First-principles data

According to BEEF-vdW, CsLiGeF₆ [P312, #149] (+3% isotropic strain within the (0001) plane) has an average volume per atom of 18.5 Å³ per atom.
At the SevenNet-l3i5 (machine-learned potential) level, CdRhF₆ [R3̄, #148] shows an average volume per atom of 14.7 Å³ per atom.
According to EAM (force field), Heusler TiCo₂Al [Fm3̄m, #225] (+1.2% isotropic strain within the (001) plane) has an average volume per atom of 13.8 Å³ per atom.
According to r2SCAN, SrCaO2 [I41/amd] (+3% uniaxial strain along [110]) has an average volume per atom of 15.8 Å³ per atom.
According to WC, RhNiIn2 [Fm-3m] has an average volume per atom of 15.8 Å³ per atom.
According to SCAN+rVV10, Lu₂Sc₂S₄Br₃Cl [Fmm2, #42] (remark: doubtful: the cell isn't fully relaxed) has an average volume per atom of 25.8 Å³ per atom.
According to r2SCAN, C40 TaGe₂ has an average volume per atom of 16.0 Å³ per atom. Experiment gives it a volume of 15.79 Å³/atom (diffraction).
At the PBEsol level, GeO₂ [Pna2₁, #33] shows an average volume per atom of 15.6 Å³ per atom. Experimentally, GeO2 (P42/mnm) has a volume of 9.21 Å³/atom (diffraction).
At the vdW-DF2 level, RbLiBr2 [Immm] (+0.75% uniaxial strain along [100]) shows an average volume per atom of 33.0 Å³ per atom. In the lab, unstrained RbLiBr2 (Cmcm) shows a volume of 31.56 Å³/atom (diffraction).
According to vdW-DF-cx, Ir₂AsPO₈ [Imm2, #44] (remark: doubtful: the cell isn't fully relaxed) has an average volume per atom of 10.3 Å³ per atom.
According to PBEsol, TaW₃Mo₄ [Pmmm, #47] has an average volume per atom of 15.7 Å³ per atom.
According to HSE06, TaNiSi [F4̄3m, #216] has an average volume per atom of 14.8 Å³ per atom.
According to PET-MAD-S 1.6+D3(BJ) (machine-learned potential), BaSrAg2As2 [P-3m1] has an average volume per atom of 25.6 Å³ per atom.
At the WC level, BaZn₂Sn [R3̄m, #166] shows an average volume per atom of 26.2 Å³ per atom.
According to r2SCAN+D3(BJ), Au2GeTe3 [Cmc21] (remark: doubtful: the cells may differ in a second way, such as a distortion that only some of them made, so their differences needn't come from the stated change) has an average volume per atom of 29.9 Å³ per atom.
At the r2SCAN level, Ba₃In₂O₆ [I4/mmm, #139] (uniaxial strain ∥ [110]: +2%) shows an average volume per atom of 17.6 Å³ per atom. In the lab, unstrained Ba3In2O6 (I4/mmm) shows a volume of 17.33 Å³/atom (diffraction).